Formula; Space group; Case; Theory; Remark; Result; measured
Y₂SeO₆; I-42m, no. 121; (110) plane strained biaxially by -3%; DFT-HSE06; -; calculated lowest direct band-gap energy E_dir 5.551 eV; -
Au₆InGe; I4/mmm, no. 139; -; LAK; doubtful: it includes the strain energy of another functional's geometry; heat of formation 0.07 eV/atom; -
Ca2PtSn; Cmc21; -; DFT-r2SCAN; -; volume per atom 25.2 A^3/atom; -
TiCo₂PdSi₅; P3m1, no. 156; -; DFT-r2SCAN; -; "calculated density 5.419 g/cm^3; average distance from each atom to its closest neighbor 2.324 Å; unit-cell parameter a 3.826 Å; unit-cell parameter c 9.972 Å; average nearest-neighbor distance at the 8-coordinate Pd site 2.511 Å"; -
C₁₀H₄N₂S₂; P-1, no. 2; -; GLLB-SC; -; hole effective mass (harmonic mean over directions) 2.017 m_e; -
Ca₂Pt₂Zn; Immm, no. 71; -; DFT-HSE06; -; bulk modulus B_0 82 GPa; -
TiMoPtSi₃; Amm2, no. 38; -; DFT-PBEsol; -; heat of formation -0.48 eV/atom; -
Zr₂FeAs₂; P6₃/mmc, no. 194; -; DFT-HSE06; -; calculated band gap 0.00 eV; -
Ta₄RuCo₇; P2/m, no. 10; +2.4% biaxial strain in (001), no Poisson relaxation; SevenNet-0 (machine-learned potential); -; "elastic strain energy 19.66 meV per atom; mean in-plane stress σ_∥ (positive = tensile) 9.592 GPa"; -
ordered In₀.₁Ga₀.₁Al₀.₈As₀.₄P₀.₆; Pm, no. 6; (001) plane strained biaxially by -0.75%; DFT-PBEsol; -; calculated lowest direct band-gap energy E_dir 1.210 eV; -
Pt₅Al₆; Immm, no. 71; -; r2SCAN+rVV10; -; electronic density of states near the Fermi level (within about 0.4 eV) 0.294 states/eV per atom; -
pyrite-type PbO2; Pa-3; +1.5% uniaxial strain along [001]; DFT-PBEsol; -; volume per atom 13.0 A^3/atom; unstrained PbO2 (P42/mnm): volume 13.87 Å³/atom (diffraction)